First-principles data

Compound & Space group & System & Functional & Result & measured \\
\hline
rhombohedral CdHgZn$_{2}$S$_{4}$ & R3m, #160 & uniaxial strain ∥ [11$\bar{2}$0]: -1.5% & DFT (PBEsol) & softest optical mode frequency at q = 0 (negative if unstable) 26.24 1/cm & - \\
cubic Gd$_{3}$AlC & Pm$\bar{3}$m, #221 & - & hybrid DFT (HSE06) & softest optical mode frequency at q = 0 (negative if unstable) 71.40 1/cm & - \\
orthorhombic YZrZn$_{2}$ & Amm2, #38 & - & PET-MAD-S 1.6 (machine-learned potential) & softest optical mode frequency at q = 0 (negative if unstable) 103.1 1/cm & - \\
tetragonal Mn$_{3}$FeAl$_{4}$ & P4/mmm, #123 & (110) biaxial strain, ε = +3% & DFT (PBEsol) & softest optical mode frequency at q = 0 (negative if unstable) 110.8 1/cm & - \\
As2OSeS & P1 & -1.6% biaxial strain in the (010) plane & rVV10 & softest optical mode frequency at q = 0 (negative if unstable) 46.43 1/cm & - \\
RbLiO2 & P63/mmc & - & DFT (r2SCAN) & softest optical mode frequency at q = 0 (negative if unstable) -119.7 1/cm; average ε$_{∞}$ 2.766; static refractive index n(0) averaged over directions 1.663; linear birefringence (e-ray index minus o-ray index) 0.178 & - \\
rock-salt scandium monoselenide & Fm$\bar{3}$m, #225 & (001) biaxial strain, ε = +1% & MACE-MPA-0 (machine-learned potential) & softest optical mode frequency at q = 0 (negative if unstable) 177.5 1/cm & - \\
MoW3 & Immm & -1% biaxial strain in the (010) plane & DFT (r2SCAN) & softest optical mode frequency at q = 0 (negative if unstable) 136.9 1/cm & - \\
tetragonal MgBe$_{2}$ZnS$_{4}$ & P$\bar{4}$2m, #111 & (001) biaxial strain, ε = +2% & hybrid DFT (HSE06) & softest optical mode frequency at q = 0 (negative if unstable) 117.3 1/cm & - \\
trigonal WReS$_{3}$Te & P3m1, #156 & applied [0001]–[1$\bar{1}$00] shear of +2.25% & rVV10 & softest optical mode frequency at q = 0 (negative if unstable) 17.51 1/cm & - \\
fluorite calcium difluoride & - & uniaxial strain ∥ [110]: -2% & r2SCAN+D4 & softest optical mode frequency at q = 0 (negative if unstable) 256.2 1/cm; average ε$_{∞}$ 2.200; static refractive index n(0) averaged over directions 1.483 & unstrained CaF2 (Fm-3m): refractive index 1.44 (single crystal, at 430 nm); unstrained CaF2 (fluorite, Fm-3m): electronic permittivity 2.05 (300 K, FT-IR reflectivity and transmittance with Lorentz fit) \\
LaCoAl5 & P4/mmm & at 3 GPa & hybrid DFT (HSE06) & softest optical mode frequency at q = 0 (negative if unstable) 147.1 1/cm & - \\
Sr2AuAs & R3m & - & MACE-MPA-0 (machine-learned potential) & softest optical mode frequency at q = 0 (negative if unstable) 47.33 1/cm & - \\
RhCu5 & P4/mmm & - & hybrid DFT (HSE06) & softest optical mode frequency at q = 0 (negative if unstable) 82.64 1/cm & - \\
Mg2GeO4 & Fd-3m & +3% uniaxial strain along [001] & rigid-ion Morse (force field) & softest optical mode frequency at q = 0 (negative if unstable) 188.9 1/cm & - \\
hexagonal LaYNi$_{4}$In$_{2}$ & P$\bar{6}$m2, #187 & - & hybrid DFT (HSE06) & softest optical mode frequency at q = 0 (negative if unstable) 64.69 1/cm & - \\
cubic RuPdGa$_{2}$ & Fm$\bar{3}$m, #225 & - & HISS & softest optical mode frequency at q = 0 (negative if unstable) 173.6 1/cm & - \\
CdHg4Te5 & R3m & - & DFT (PBEsol) & softest optical mode frequency at q = 0 (negative if unstable) 16.45 1/cm; lattice thermal conductivity (κ$_{xx}$ + κ$_{yy}$ + κ$_{zz}$)/3 at 300 K 1.703 W/m-K; lattice thermal conductivity κ$_{⊥}$ (normal to c) at 300 K 1.850 W/m-K; average κ$_{L}$ at 300 K (isotopically pure) 1.712 W/m-K & - \\
trigonal Ga$_{2}$AlPSb$_{2}$ & P3m1, #156 & - & DFT (PBEsol) & softest optical mode frequency at q = 0 (negative if unstable) 42.42 1/cm & - \\
rhombohedral NaDyS$_{2}$ & R$\bar{3}$m, #166 & (11$\bar{2}$0) biaxial strain, ε = -2% & MACE-MPA-0 (machine-learned potential) & softest optical mode frequency at q = 0 (negative if unstable) 120.2 1/cm & - \\
tetragonal ZrNbGe$_{2}$Sb$_{2}$ & P4mm, #99 & (001) biaxial strain, ε = -1% & DFT (r2SCAN) & softest optical mode frequency at q = 0 (negative if unstable) 102.8 1/cm & - \\
cubic TiCrNiAl & F$\bar{4}$3m, #216 & uniaxial strain ∥ [001]: -2.4% & hybrid DFT (HSE06) & softest optical mode frequency at q = 0 (negative if unstable) 146.1 1/cm & - \\
WCo5 & P-62m & on the lattice of CuCo5 & PET-OMat-S (machine-learned potential) & softest optical mode frequency at q = 0 (negative if unstable) 148.7 1/cm & - \\
tetragonal RbMg$_{4}$P$_{2}$As & P4/mmm, #123 & uniaxial strain ∥ [100]: +2.4% & DFT-LDA & softest optical mode frequency at q = 0 (negative if unstable) 31.74 1/cm & - \\